Computed values

According to r2SCAN+U, KCoMn2O6 (C2/m, monoclinic) has a bulk elastic modulus of 119 GPa.

At the r2SCAN+rVV10 level, LiOH (P4/nmm) shows a bulk elastic modulus of 26 GPa. Experiment gives it a bulk modulus of 11.4 GPa (neutron powder diffraction).

At the PBEsol level, LiHf2Ge2 (P4/mbm, tetragonal) shows a bulk elastic modulus of 115 GPa.

At the r2SCAN+U level, V2O5 (P212121) shows a bulk elastic modulus of 34 GPa. Experiment gives V2O5 (Pmmn) a bulk modulus of 50 GPa.

At the PBEsol level, W4FeB4 (C2/m) shows a bulk elastic modulus of 362 GPa.

At the r2SCAN+U level, CuNi4O5 (P-1, triclinic) shows a bulk elastic modulus of 204 GPa.

According to r2SCAN+U, CuO (P4/mbm, tetragonal) has a bulk elastic modulus of 169 GPa.

According to r2SCAN, Sc5O4N (R-3m) has a bulk elastic modulus of 194 GPa.

According to r2SCAN, CsFe2As2 (I4/mmm, tetragonal) has a bulk elastic modulus of 35 GPa.

According to r2SCAN+rVV10, TlCuZrSe3 (Cmcm, orthorhombic) has a bulk elastic modulus of 45 GPa.

At the r2SCAN level, ZrTa2C2 (Immm, orthorhombic) shows a bulk elastic modulus of 218 GPa.

At the PBEsol level, Sc3CuO (Pm-3m, cubic) shows a bulk elastic modulus of 113 GPa.

According to r2SCAN, LiNbTe2 (P6_3/mmc, hexagonal) has a bulk elastic modulus of 53 GPa.

According to r2SCAN, Mo2B (I4/m, tetragonal) has a bulk elastic modulus of 301 GPa. Measurements on Mo2B (I4/mcm) find a bulk modulus of 310 GPa (powder, XRD in a diamond anvil cell to 40 GPa).

According to r2SCAN, YAg3OIBr3 (P4/nmm, tetragonal) has a bulk elastic modulus of 30 GPa.

According to r2SCAN, CaLa2Ta2N6 (I4/mmm, tetragonal) has a bulk elastic modulus of 146 GPa.

At the r2SCAN level, Sc2NbB5 (Cmcm, orthorhombic) shows a bulk elastic modulus of 191 GPa.

At the r2SCAN level, NaCaTi3NbV2Co6Sb8 (Pm, monoclinic) shows a bulk elastic modulus of 87 GPa.

At the r2SCAN level, chalcopyrite CuAlSe2 (I-42d) shows a bulk elastic modulus of 72 GPa. When it is measured, the bulk modulus is 84 GPa (chalcopyrite).

At the r2SCAN level, YPd2Ga3 (P6/mmm, hexagonal) shows a bulk elastic modulus of 124 GPa.

According to PBEsol, CaRh2Si2 (I4/mmm, tetragonal) has a bulk elastic modulus of 135 GPa.

According to r2SCAN, IrPTe (P2_13, cubic) has a bulk elastic modulus of 168 GPa.

According to r2SCAN+rVV10, Na3NbO4 (C2/c, monoclinic) has a bulk elastic modulus of 83 GPa.

At the r2SCAN level, LiTbMgWN4 (Pc, monoclinic) shows a bulk elastic modulus of 86 GPa.

According to r2SCAN, Gd2Be3W2O12 (I4_1/acd, tetragonal) has a bulk elastic modulus of 165 GPa.

According to r2SCAN, NaFeS2 (I-42d, tetragonal) has a bulk elastic modulus of 38 GPa.

According to r2SCAN+rVV10, DyMg2S3 (P-3m1, trigonal) has a bulk elastic modulus of 88 GPa.

According to r2SCAN+rVV10, Y8CoAl7W8O48 (P1, triclinic) has a bulk elastic modulus of 197 GPa.

At the r2SCAN level, Ca2LuInTe4 (Cmmm, orthorhombic) shows a bulk elastic modulus of 38 GPa.

At the r2SCAN level, RuBe3 (Pmma, orthorhombic) shows a bulk elastic modulus of 187 GPa.

At the r2SCAN level, NaBa2CaHf3TaO12 (P1, triclinic) shows a bulk elastic modulus of 143 GPa.

According to r2SCAN, Y3Ga3Al2O12 (Ia-3d, cubic) has a bulk elastic modulus of 180 GPa.